WTaS3Se (No. 156), ε_biax = +2% in the (0001) plane, all other strains zero by DFT (LDA) -> computed band gap 0.00 eV
copper tin sulfide Cu2SnS3 (No. 9), under biaxial strain of -1.2% in the (001) plane by DFT-r2SCAN (remark: doubtful: the gap is so narrow that the bands may be crossed or inverted) -> computed band gap 0.04 eV
hafnium zirconium titanium oxide HfZr2TiO8 (No. 3), at a pressure of 1.5 GPa by DFT-PBE -> computed band gap 2.96 eV
beta-Ge3N4 (No. 176), initially P63/m by HSE06@PBE -> computed band gap 3.60 eV
half-Heusler BiPtDy by LDA+U -> computed band gap 0.00 eV
AlB3N4 (No. 6), uniaxial [100] strain of +2% by HSE06@PBE -> computed band gap 4.41 eV
CuPt-ordered GaInSb2 (No. 160), at a pressure of 1 GPa by DFT (LDA) -> computed band gap 0.00 eV; vs measured: Ga0.5In0.5Sb (alloy, F-43m) at ambient pressure: band gap 0.43 eV
HfSiO4 (No. 187), under biaxial strain of +1% in the (10-10) plane by r2SCAN+D3(BJ)-ATM -> computed band gap 5.28 eV; vs measured: unstrained HfSiO4 (amorphous): band gap 6.0 eV
magnesium manganese selenide MgMnSe2 (No. 8), ε_biax = +1.5% in the (001) plane, all other strains zero by DFT-PBE -> computed band gap 0.99 eV
AuSe2NbO7 (No. 63) by B3LYP -> computed band gap 2.20 eV
B4 MgO, at a pressure of 1.5 GPa by GW (G0W0 from PBE) -> computed band gap 5.74 eV; vs measured: MgO (Fm-3m) at ambient pressure: band gap 7.83 eV
Ti (No. 191), under biaxial strain of +1.6% in the (11-20) plane by DFT (LDA) -> computed band gap 0.00 eV; vs measured: unstrained Ti (P63/mmc): band gap 0 eV (a metal, no gap)
MoCTe (No. 36) by DFT-PBE -> computed band gap 0.00 eV
lead tin oxide PbSnO3 (No. 221), with the lattice vectors of PbTiO3 by DFT-HSE06 -> computed band gap 4.07 eV; vs measured: unstrained PbSnO3 (Fd-3m): band gap 2.8 eV (powder, UV-vis diffuse reflectance)
yttrium scandium indium nitride YScInN3 (No. 107) by GW (G0W0 from PBEsol) -> computed band gap 1.47 eV
TaNbC2 (P-6), at 2.5 GPa by RPBE -> computed band gap 0.00 eV
K2PtC2 (P-3m1), +4.5% biaxial strain in the (11-20) plane by GW (G0W0 from PBE) -> computed band gap 1.86 eV
iridium copper nitride IrCu3N (No. 221) by DFT (LDA) -> computed band gap 0.00 eV
GeSe2 (No. 43), under biaxial strain of +2.25% in the (001) plane by DFT-HSE06 -> computed band gap 2.49 eV; vs measured: unstrained GeSe2 (amorphous): optical gap 2.2 eV (optical absorption)
AlB2-type ErSi2, uniaxial [0001] strain of +2% by r2SCAN+D4 -> computed band gap 0.00 eV
SnGeSeTe (No. 6), at a pressure of 1 GPa by HSE06@PBE -> computed band gap 0.45 eV
indium scandium nitride In5ScN6 (No. 157) by PBE0 -> computed band gap 2.31 eV
SnSi5C6 (No. 6) by DFT-PBE -> computed band gap 1.03 eV
Pd5NiTe6 (P-3m1) by DFT-PBE -> computed band gap 0.00 eV
Al2PAs (No. 160), at a pressure of 6 GPa by GW (G0W0 from PBE) -> computed band gap 1.93 eV
ZrGeSi2O8 (C2/m), +2.4% biaxial strain in the (001) plane by GW (G0W0 from PBE) -> computed band gap 4.78 eV
w-BN, under biaxial strain of +1.2% in the (0001) plane by DFT-HSE06 -> computed band gap 6.74 eV; vs measured: unstrained BN (hexagonal, P63/mmc): band gap 5.9 eV
theta-Al2O3, ε_biax = +2% in the (001) plane, all other strains zero by HSE06@PBE -> computed band gap 5.94 eV; vs measured: unstrained Al2O3 (θ, C2/m): band gap 7.4 eV
chromium manganese germanide CrMn3Ge4 (No. 146), uniaxial [0001] strain of -1.2% by DFT-PBE -> computed band gap 0.00 eV
SnSeTe (No. 160) by r2SCAN+rVV10 -> computed band gap 0.00 eV
tungsten molybdenum selenide WMoSe4 (No. 187), uniaxial [0001] strain of -2.25% by PBE0@PBE -> computed band gap 1.72 eV; vs measured: Mo0.5W0.5Se2 (monolayer, P63/mmc): optical gap 1.65 eV (monolayer, 12 K, photoluminescence)
TiSiC2 (P3m1) by DFT-r2SCAN -> computed band gap 1.02 eV